We ran r²SCAN on Y₂ZnS₄ thiospinel and found that its formation energy is -1.9 eV per atom.

We ran r²SCAN on LuZnSi (P-6m2, No. 187) and found that its magnetic moment is 0.0 μB per atom.

When GaH2Br5 (P1) is calculated with r²SCAN, the electronic permittivity by r2SCAN is 3.14.

When PN₂H (P2₁2₁2₁, No. 19) is calculated with GGA-PBE, the volume is 10 Å³ per atom.

When Th3P4-type La₃S₄ is calculated with GGA-PBE, the magnetic moment is 0.0 μB per atom.

When MnV6O7 (R-3) is calculated with r2SCAN+U, the formation energy is -2.1 eV per atom.

When Tl₂Al₄Te₉ (C2/m, No. 12) is calculated with HSE, the calculated band gap is 1.5 eV.

We ran GGA-PBE on Be₂MnN₂ (C2/c, No. 15) and found that its density is 4.08 g/cm³, its energy above competing phases is 253 meV/atom and its cohesive energy is 4.93 eV/atom.

We ran r²SCAN on GdPd₆Bi (Fm-3m, No. 225) and found that its volume is 17 Å³ per atom.

When TlSiTe₂ (I-42m, No. 121) is calculated with r²SCAN, the density is 5.38 g/cm³, the energy above competing phases is 50 meV/atom and the cohesive energy is 3.02 eV/atom.

We ran r2SCAN+rVV10 on KTaS₃ (P2₁, No. 4) and found that its density is 4.23 g/cm³ and its cohesive energy is 4.99 eV/atom.

When rock-salt AgF (Fm-3m) is calculated with HSE06 with spin-orbit coupling, the calculated band gap is 1.3 eV. When it is measured, the band gap is 2.8 eV (4.8 K).

When CsOsF₆ (R-3, No. 148) is calculated with r²SCAN, the volume is 18 Å³ per atom.

When NaCuTe (P4/nmm, No. 129) is calculated with r²SCAN, the density is 5.26 g/cm³, the energy above competing phases is 34 meV/atom and the cohesive energy is 3.00 eV/atom.

When LaO(O₃) (Pcca, No. 54) is calculated with r2SCAN+rVV10 (remark: the magnetic order is undecided), the magnetic moment is 0.0 μB per atom.

We ran LAK on LiZnP (F-43m) and found that its formation energy is -0.7 eV per atom.

We ran r²SCAN on Pb₂PtO₄ (Pbam, No. 55) and found that its formation energy is -1.0 eV per atom.

We ran r²SCAN on Ca₂PtCu (Amm2, No. 38) and found that its formation energy is -0.6 eV per atom.

We ran r2SCAN with spin-orbit coupling on LiTaIr₂ (Fm-3m, No. 225) (temperature: 300, doping: 20) and found that its conductivity mass with 10²⁰ electrons per cm³ at 300 K is 0.21 mₑ and its conductivity mass with 10²⁰ holes per cm³ at 300 K is 0.20 mₑ.

When NaAuHfF6 (P-6) is calculated with r²SCAN, the volume is 12 Å³ per atom.

We ran r²SCAN on Na3BS3 (C2/c) and found that its formation energy is -1.1 eV per atom.

When K₂MgTe₂ (Ibam, No. 72) is calculated with GGA-PBE, the density is 3.07 g/cm³, the energy above competing phases is -79 meV/atom and the cohesive energy is 2.67 eV/atom.

We ran GGA-PBE on HfTa₂V₆ (P-3m1, No. 164) and found that its density is 10.05 g/cm³, its energy above competing phases is 24 meV/atom, its cohesive energy is 6.17 eV/atom and its states at Fermi level is 1.92 per eV per atom.

We ran r²SCAN on TlNb₆Te₃S₅ (P-6, No. 174) and found that its density is 7.09 g/cm³, its energy above competing phases is 28 meV/atom, its cohesive energy is 5.10 eV/atom and its states at Fermi level is 0.26 per eV per atom.